Computed values

CaZnIn (Pnma) / r²SCAN / average volume per atom 23.6 A^3/atom
La₂Zn₅Sn (Cmcm) / r²SCAN+rVV10 / average volume per atom 21.3 A^3/atom; vs measured: volume 21.76 Å³/atom (200 K, diffraction)
Sc2GaVO6 (Ibca) / r²SCAN+U / average volume per atom 11.0 A^3/atom
Pb₂UO₅ (C2/c) / r²SCAN+rVV10 / average volume per atom 16.3 A^3/atom
Ta₃Ge (I4̄) / r²SCAN / average volume per atom 17.3 A^3/atom
LiCd₂GaS₄ (Pmn2₁) / r²SCAN / average volume per atom 22.7 A^3/atom
Pd₁₃Te₃ (Fd3̄m) / r²SCAN / average volume per atom 16.3 A^3/atom; vs measured: volume 15.88 Å³/atom (diffraction)
OF₂ (Pnma) / r²SCAN+rVV10 / average volume per atom 13.1 A^3/atom